Computed values

compound & space group & case & theory & remark & result & experiment \\
\hline
InBiS2 & R-3m & +2.4% biaxial strain in the (0001) plane, other dimensions held & r²SCAN & - & DOS near EF (about ±0.2 eV) 0.143 states/eV per atom; strain energy 11.24 meV per atom; average of the two in-plane principal stresses (tension taken as positive) 2.820 GPa & - \\
Cs2CaMn2Te4 & C2/m & - & GGA-PBEsol & not the ground state & V/N 35.3 A^3/atom & - \\
Ag3Zn6Ga2BO12 & I222 & +0.75% biaxial strain parallel to (010) & r²SCAN & - & length of lattice vector a 4.858 Å; unit-cell parameter b 8.128 Å; unit-cell parameter c 14.46 Å; volumetric mass density 6.155 g/cm^3; average nearest-neighbor distance ⟨dNN⟩ 1.868 Å; minimum distance from Zn to its nearest neighbors 1.985 Å & - \\
MnFe4Co2Ni & I4/mmm & - & HSE06 & - & calculated band gap 0.00 eV & - \\
ordered Cs1.5Rb0.5KBi & P3m1 & - & HSE06 & - & V/N 53.1 A^3/atom & - \\
ordered Ca2Sn0.5Ge0.5Te3 & C2/m & - & DD-r2SCANH & - & calculated minimum vertical band gap 1.677 eV & - \\
Ca5Au4Mg & P4/mmm & - & SevenNet-0 (machine-learned potential) & - & bulk modulus K 39 GPa & - \\
HfCuIr2Co2Al2 & P-4m2 & -3% biaxial strain parallel to (001) & PET-OMAD-S (machine-learned potential) & - & V/N 13.1 A^3/atom & - \\
ordered Sn0.5Ge0.0625Si0.4375 & P-4 & - & HSE06 & - & calculated minimum vertical band gap 0.743 eV & - \\
Al3P2Sb & Immm & on the lattice of Al3As2Sb & PBEsol+D3 & - & DOS near EF (about ±0.2 eV) 0.304 states/eV per atom & - \\
SrGaTaS5 & C2/c & - & r²SCAN & - & volumetric mass density 4.415 g/cm^3; average nearest-neighbor distance ⟨dNN⟩ 2.384 Å; length of lattice vector a 8.258 Å; unit-cell parameter b 10.93 Å; unit-cell parameter c 9.056 Å; β angle of the conventional unit cell 113.4 deg & - \\
CsRbSb2O5 & P1 & on the lattice of CsRbBi2O5 & GGA-PBEsol & doubtful & reciprocal of the direction-averaged inverse hole effective mass 3.433 m₀ & - \\
ordered RbO2I0.25Cl0.75 & Imm2 & ε_[010] = +2%, uniaxial & r²SCAN & - & d_max from O to its first coordination shell 1.869 Å; avg. transverse strain εT -0.423 % & - \\
VPt3 & P6_3/mmc & - & r²SCAN & - & formation energy -0.50 eV/atom & VPt3 (I4/mmm): formation enthalpy -110 kJ/mol (direct synthesis calorimetry at 1473 K) \\
Ag5Si & Amm2 & ε = +3% along [100], all other strain components zero & LDA & - & DOS near EF (about ±0.2 eV) 0.309 states/eV per atom & - \\
Mn5CoIn6 & Immm & - & HSE06 & - & total magnetic moment per atom 1.80 μB per atom & - \\
Mo2Ni7 & C2/m & - & GGA-PBEsol & doubtful: it relaxed to a cell whose proportions differ from the given one's by over 8% & DOS near EF (about ±0.2 eV) 0.918 states/eV per atom & - \\
AlCu5 & P2/m & - & GGA-PBEsol & - & lowest zone-center optical phonon frequency (negative if imaginary) 84.27 cm^-1 & - \\
C2HgN2 & I-42d & pressure: 2 GPa & HSE06+D3 & - & V/N 18.4 A^3/atom & C2HgN2 (I-42d) at ambient pressure: volume 20.64 Å³/atom (diffraction) \\
Pt2PdFe3 & P3m1 & - & r²SCAN & doubtful: two programs disagree under PBEsol & average nearest-neighbor distance ⟨dNN⟩ 2.585 Å; unit-cell parameter c 12.86 Å & - \\
C2H6Br5SeTa & Cmc2_1 & +1.6% biaxial strain parallel to (100) & mBEEF & - & reciprocal of the direction-averaged inverse hole effective mass 3.272 m₀ & - \\
PbCd4S5 & I4/mmm & - & vdW-DF & - & DOS near EF (about ±0.2 eV) 0.062 states/eV per atom & - \\
CrCo4Ga3 & P4/mmm & - & PET-OMat-S (machine-learned potential) & - & bulk modulus K 177 GPa & - \\
ordered PbSe0.5Te0.5 & - & 2D sheet, using the Sn2SeTe cell parameters & r²SCAN & - & electron effective mass m* 0.19 m₀ & - \\